Simulation summary

LDA predicts that TaPd6Zn (P4/mmm) (at 3 GPa) has a D(E) averaged from about 0.2 eV below to about 0.2 eV above EF of 0.427 states/eV per atom.
mBJ predicts that orthorhombic InB₃N₂P₂ (Pmm2, no. 25) (biaxial ε∥ = -1.5%, (010) plane) has a strong-absorption edge at α = 10 × 10⁴ cm⁻¹ of 1.009 eV, a reflectance at 589 nm of 30.73 %, an index of refraction at 589 nm of 3.041, an absorption index k at 589 nm of 1.110, an index of refraction at 193 nm of 2.019 and an absorption index k at 193 nm of 0.989.
MACE-MPA-0 (machine-learned potential) predicts that rhombohedral Hf₂Zr₂C₃O (R3̄m, no. 166) (under 10 GPa) has a mean atomic volume of 12 A^3/atom.
sX-LDA predicts that monoclinic K₂H₂Te (C2/c, no. 15) has a computed band-gap energy of 3.5 eV.
PBEsol predicts that hexagonal ordered Cs₂.₅K₀.₅Bi (P6̄m2, no. 187) has a D(E) averaged from about 0.2 eV below to about 0.2 eV above EF of 0.364 states/eV per atom.
PBEsol predicts that shandite Co₃Sn₂S₂ (ε_biax = -1.5% in the (101̄0) plane, all other strains zero) (remark: doubtful: the smearing may have much effect on the result) has a magnetic moment per atom of 0.1 μB/atom. In the lab, unstrained Co3Sn2S2 (shandite, R-3m) shows a saturation moment per atom of 0.12 μB (single crystal, 5 K, VSM hysteresis loop with fit).
PBEsol predicts that tetragonal Dy₂BiO₂ (I4/mmm, no. 139) (under 2.5 GPa) has a D(E) averaged from about 0.2 eV below to about 0.2 eV above EF of 2.844 states/eV per atom, a spin polarisation of the electronic states near the Fermi level of -95.81 % and a maximum site-projected spin moment of 4.750 μB.
r2SCAN+rVV10 predicts that alpha-PbO (ε_[100] = -1%, uniaxial) has a c of 5.012 Å, a density of 9.345 g/cm³, an average nearest-neighbor distance of 2.309 Å, a minimum first-shell distance around Pb of 2.309 Å, a longest Pb–neighbour distance in the first coordination sphere of 2.321 Å and a strain averaged over the two transverse directions of 0.510 %. Experimentally, unstrained PbO (red tetragonal, P4/nmm) has c = 5.023 Å. Experimentally, unstrained PbO (red, P4/nmm) has a density of 9350 kg/m³ (298 K).
HSE06 predicts that SrLaPt2P2 (P-3m1) has a D(E) averaged from about 0.2 eV below to about 0.2 eV above EF of 0.150 states/eV per atom.
SevenNet-0 (machine-learned potential) predicts that KMgBiCl6 (P312) (at 3 GPa) has a mean atomic volume of 27 A^3/atom.
optB88-vdW gives orthorhombic GeIF₃ (Cmc2₁, no. 36) (under 3 GPa) (remark: doubtful) a hole effective mass (harmonic mean over directions) of 1.341 m₀.
r2SCAN predicts that epsilon-FeSi-type NiSi has a D(E) averaged from about 0.2 eV below to about 0.2 eV above EF of 0.311 states/eV per atom.
PBEsol predicts that rhombohedral CsTaF₆ (R3̄, no. 148) (remark: doubtful) has a c of 17.32 Å.
PBEsol predicts that triclinic Li₄SnSiS₆ (P1, no. 1) (ε_[100] = +3%, uniaxial) has a computed band-gap energy of 2.3 eV.
EAM (force field) gives Cu5Pt7 (P3m1) a Voigt–Reuss–Hill shear modulus of 50.22 GPa, a Hill-averaged Young's modulus of 138.2 GPa, an elastic modulus C11 of 279.8 GPa, an elastic modulus C12 of 183.9 GPa, an elastic modulus C13 of 127.9 GPa and an elastic modulus C33 of 244.1 GPa.
r2SCAN+D4 predicts that InSH (Pm) (+2% uniaxial strain along [001], other dimensions held) has a conduction-band effective mass of 0.32 m₀.
PBEsol predicts that Rh (R-3m) has a mean atomic volume of 14 A^3/atom. Experimentally, Rh (Fm-3m) has a volume of 13.75 Å³/atom (diffraction).
PBEsol+SOC predicts that tetragonal SrCo₂SiGe (I4mm, no. 107) (using the SrRh₂SiGe cell parameters) has a D(E) averaged from about 0.2 eV below to about 0.2 eV above EF of 0.672 states/eV per atom, a maximum site-projected spin moment of 0.314 μB and a maximum absolute m_orb over all atomic sites of 0.012 μB.
HSE06 predicts that tetragonal Ag₂InSbSe₄ (I4̄m2, no. 119) (biaxial ε∥ = -1%, (001) plane) has a computed band-gap energy of 0.0 eV.
PBEsol predicts that cubic Ti₆Cd₂C (Fm3̄m, no. 225) has a magnetic moment per atom of 0.1 μB/atom.
PBEsol predicts that InBiS2 (C2/m) (at 6 GPa) has a mean atomic volume of 23 A^3/atom.
HSE06 gives tetragonal Zr₂MnZn (P4/mmm, no. 123) (under 7.5 GPa) a mean atomic volume of 16 A^3/atom.
HSE06 gives tetragonal La₂Pd₄Al₃Si (P4̄m2, no. 115) (biaxial ε∥ = +0.8%, (100) plane) a strain energy of 0.669 meV atom⁻¹ and an avg. in-plane stress (+ = tension) of 1.127 GPa.
HSE06 gives orthorhombic NiCuIr (Imma, no. 74) (under 4.5 GPa) a D(E) averaged from about 0.2 eV below to about 0.2 eV above EF of 0.365 states/eV per atom, a spin polarisation of the electronic states near the Fermi level of -39.58 % and a maximum site-projected spin moment of 0.969 μB.
PBEsol gives monoclinic SrTiNiAs₂ (C2, no. 5) a mean atomic volume of 20 A^3/atom.
r2SCAN+D3(BJ) predicts that Hf3Zr2VN6 (P3m1) (+1% biaxial strain in the (0001) plane) has a D(E) averaged from about 0.4 eV below to about 0.4 eV above EF of 0.408 states/eV per atom, a strain energy of 4.359 meV atom⁻¹ and an avg. in-plane stress (+ = tension) of 5.845 GPa.
BEEF-vdW predicts that half-Heusler URhSb has an elastic-constant Debye temperature TD of 212.6 K.
SevenNet-l3i5 (machine-learned potential) gives cubic Nb₂AlMo (Fm3̄m, no. 225) a Voigt–Reuss–Hill shear modulus of 12.55 GPa, a Hill-averaged Young's modulus of 36.83 GPa, an elastic modulus C11 of 204.5 GPa, an elastic modulus C12 of 182.9 GPa, an elastic modulus C44 of 13.83 GPa and a Poisson's ratio νH in the Hill approximation of 0.468.
r2SCAN predicts that orthorhombic CaAgZnSi₂ (F222, no. 22) (F222 configuration) has an enthalpy of formation of -0.3 eV/atom.
r2SCAN predicts that trigonal InAlNSb (P3m1, no. 156) has an enthalpy of formation of -0.2 eV/atom.
PET-OMat-S (machine-learned potential) predicts that cubic LaPt₃ (Pm3̄m, no. 221) has a mean atomic volume of 19 A^3/atom. Experiment gives it a volume of 16.91 Å³/atom (diffraction).
PBEsol gives MoFeIrPb (R3m) a magnetic moment per atom of 0.0 μB/atom.